{"formula": "Bi2Te2Se", "sg": "Cm", "xc": "SevenNet-0+D3(BJ) (machine-learned potential)", "bulk modulus [GPa]": 36, "measured": "Bi2Te2Se (alloy, R-3m): bulk modulus 38.3 GPa (synchrotron powder diffraction)"}